Computed values

## orthorhombic BaPdAgSnGe (Imm2, no. 44)
HSE results
energy of formation: -0.54 eV per atom

## rhombohedral Ni3C
r²SCAN results
lowest optical phonon at the zone centre (negative if imaginary): 135.2 cm⁻¹

## MgRu2Al3 (P4/mmm)
GGA-PBEsol results
resistivity times mean free path, ρλ (in the basal plane): 15.69 10⁻¹⁶ Ω m²
resistivity times mean free path, ρλ (along c): 27.18 10⁻¹⁶ Ω m²
Poisson's ratio (Hill average): 0.214
longitudinal speed of sound in a polycrystal: 6.455 km/s
transverse speed of sound in a polycrystal: 3.895 km/s
elastic Debye temperature: 523.9 K

## CsRhSe2 (P-3m1)
HSEsol results
computed band gap: 1.77 eV

## rhombohedral CsAgBr2 (R-3m, no. 166), on the lattice of RbAgBr2
GGA-PBEsol results
remark: without LO-TO splitting
top optical phonon: 135 cm⁻¹

## rhombohedral CaPdP2O6 (R3, no. 146)
r²SCAN results
static permittivity: 5.7

## tetragonal GeS2 (P4_12_12, no. 92)
GGA-PBEsol results
volume: 23.0 Å³ per atom
expt.: GeS2 (I-42d): volume 22.88 Å³/atom (diffraction)

## LuLaC2 (R-3m), on the lattice of LuLaO2
vdW-DF-C09 results
density of states within about 0.2 eV of the Fermi level: 1.163 states/eV per atom

## rhombohedral Ba3Lu4O9 (R32, no. 155), -2% biaxial strain in the (0001) plane
r²SCAN results
mean electronic relative permittivity: 4.067
long-wavelength refractive index (mean over directions): 2.017
birefringence (extraordinary less ordinary index): 0.061

## InAl2N3 (P-3m1)
ωB97X results
computed smallest direct gap: 9.104 eV

## SrGdZn2Ga2 (P-3m1)
r²SCAN results
transverse speed of sound in a polycrystal: 2.518 km/s
elastic Debye temperature: 293.1 K

## tetragonal Ta3Nb2Zn (P4/mmm, no. 123)
HSE results
volume: 17.4 Å³ per atom